First-principles data

rock-salt ZnTe (space group Fm-3m) / PBE / DOS within ~0.2 eV of EF 0.510 states/eV per atom / average band velocity magnitude at EF 6.257 10⁵ m/s
wurtzite ZnS (space group P6_3mc), +0.5% uniaxial strain parallel to [0001] / PBEsol / mean atomic volume 19.2 Å3/atom; vs expt.: unstrained ZnS (P63mc): volume 19.81 Å³/atom (diffraction)